DFT results

compound  symmetry  system  experiment  theory  remark  result
ZnAlSbTe  No. 160  -  -  HSE06 hybrid DFT  -  computed E_gap 2.01 eV
GaV2O6  Cm  -  -  r2SCAN+U  -  crystal density 4.61 g/cm^3
W3Ni2N  No. 213  -  -  r2SCAN meta-GGA  -  crystal density 15.60 g/cm^3; energy above the lowest-energy combination of other phases -1 meV atom⁻¹; cohesive energy 6.52 eV/atom; electronic density of states at the Fermi level N(EF) 0.39 per eV per atom
TbAu2Si2  I4/mmm  (101) surface  -  r2SCAN meta-GGA  -  electron work function 3.41 eV
Fe2Co5Si  No. 55  -  -  r2SCAN meta-GGA  -  maximum atomic magnetic moment μ_max 2.97 μ_B; spontaneous magnetization 1.75 T; absolute spin polarisation at the Fermi level 36 %; lowest energy among non-FM spin configurations, referenced to FM 114 meV per magnetic atom
Ni2ZnSi2  P-3m1  -  -  r2SCAN meta-GGA  -  volume per atom 12.5 Å3/atom
BaAu2P4  Fddd  -  -  r2SCAN's bands fitted to HSE06's (with spin-orbit coupling)  -  bandgap of the input band structure (HSE06 with SOC) 0.75 eV
ZnNiGeO4  No. 91  -  -  r2SCAN+U  -  Λ50 (r2SCAN+U phonon BTE, 300 K) 179.8 nm; relative weight of four-phonon processes in the scattering of heat-conducting phonons at 300 K (r2SCAN+U Boltzmann transport) 2.9 %; r2SCAN+U isotope effect P = κ_pure/κ_nat − 1 on the lattice thermal conductivity at 300 K 2.42 %
HgIn4Te3  No. 13  -  -  Meep, on r2SCAN+rVV10  -  wire-grid polarizer extinction ratio at 365 nm 28.2 dB; wire grid polarizer transmission (365 nm) 69 %
CrB-type tungsten monoboride  -  -  -  Eliashberg theory (on r2SCAN's linear response, with PBEsol's spin-orbit correction)  -  clean-limit coherence length (r2SCAN, with any SOC correction) 92 nm; electron–phonon coupling constant times mean square phonon energy (r2SCAN, including any spin–orbit correction) 901 meV²; Allen-Dynes logarithmic average frequency ωln (r2SCAN, any SOC correction included) 23.5 meV
LaCoGeN  No. 129  -  -  r2SCAN meta-GGA  -  E_f -0.86 eV/atom
pyrite-type nickel disulfide  No. 205  -  density = 4.46 g/cm³ (pyrite)  r2SCAN meta-GGA  -  crystal density 4.42 g/cm^3; energy above the lowest-energy combination of other phases -52 meV atom⁻¹; cohesive energy 3.95 eV/atom
Pt5ZnP  No. 123  -  -  r2SCAN meta-GGA  -  volume per atom 15.0 Å3/atom
Y3ZnN  No. 221  -  -  r2SCAN meta-GGA  -  computed E_gap 0.00 eV
wurtzite lithium bromide  -  -  LiBr (Fm-3m): volume = 20.81 Å³/atom (diffraction)  r2SCAN+rVV10  -  volume per atom 24.5 Å3/atom
Ca2Ge3O8  No. 12  -  -  evGW0 from r2SCAN  -  evGW0 direct band gap 6.48 eV
MoPt2  No. 71  -  volume = 14.77 Å³/atom (diffraction)  r2SCAN meta-GGA  -  volume per atom 15.1 Å3/atom
Li2SnSiS4  No. 121  -  -  r2SCANh  -  E_f -1.01 eV/atom
WNi6Al(112) surface  No. 123  spin-restricted  -  r2SCAN meta-GGA  -  electron work function 5.04 eV
TiV2Mo3B4  No. 38  -  -  linear response in r2SCAN  -  r2SCAN electron-phonon coupling constant λ including any spin-orbit correction 0.23
La2Cu2Sn(211) surface  No. 127  -  -  r2SCAN meta-GGA  -  electron work function 3.25 eV
Ca3YSe4  No. 65  -  -  r2SCAN+rVV10  -  bulk modulus K 61 GPa
ReMn3As4  No. 6  -  -  r2SCAN+DMFT at 600 K with a fixed double counting  -  change in resistivity ρ on lowering the assumed scattering rate from Γ to Γ/10 2 %; paramagnetic PF (DMFT, 600 K) 0.4 μW/(cm K²); DMFT-calculated κel at 600 K 6.93 W/m-K
ZnV2O6  Pbcn  -  -  r2SCAN meta-GGA  -  net magnetization 0.00 μ_B/atom
K2Zr2O5  No. 52  -  density = 4.08 g/cm³ (β, single crystal, X-ray density)  r2SCAN meta-GGA  -  crystal density 4.10 g/cm^3; energy above the lowest-energy combination of other phases 13 meV atom⁻¹; cohesive energy 6.10 eV/atom
ThMg  No. 129  -  -  GGA-PBEsol  -  E_f 0.05 eV/atom
Fe3Co4Ga  P4/mmm  -  -  phonons alone in PBEsol, with the spins held in order, at 300 K  -  phonon-limited electron mean free path at 300 K 32.7 nm; phonon-limited electrical resistivity at 300 K 4.28 μΩ·cm
PbSe (lead selenide)  No. 63  -  PbSe (Fm-3m): density = 8.3 g/cm³  rev-vdW-DF2  -  crystal density 8.26 g/cm^3; energy above the lowest-energy combination of other phases 45 meV atom⁻¹
AgCdAlTe3  Cm  -  -  HSE06 hybrid DFT  -  lattice thermal conductivity along the most conductive direction at 300 K from the Boltzmann transport equation with HSE06 2.61 W/m-K
PdGeF6  No. 148  -  -  r2SCAN meta-GGA  without scattering by spins  lattice thermal conductivity along the a axis at 300 K from the Boltzmann transport equation with r2SCAN 6.70 W/m-K; lattice thermal conductivity along the b axis at 300 K (BTE, r2SCAN) 6.70 W/m-K; κL,c(300 K) from DFT (r2SCAN) + phonon BTE 8.80 W/m-K; average lattice thermal conductivity κL at 300 K without isotope scattering (Boltzmann transport equation, r2SCAN) 7.44 W/m-K; LTC in the direction of easiest heat flow at 300 K from the phonon Boltzmann equation at the r2SCAN level 8.80 W/m-K
Al4TiO8  C2/m  temperature: 300  -  HSE06 hybrid DFT  -  lattice thermal conductivity along the c axis at 300 K (BTE, HSE06) 14.29 W/m-K
BiSb2Te3  No. 164  -  -  r2SCAN+D4  -  volume per atom 33.6 Å3/atom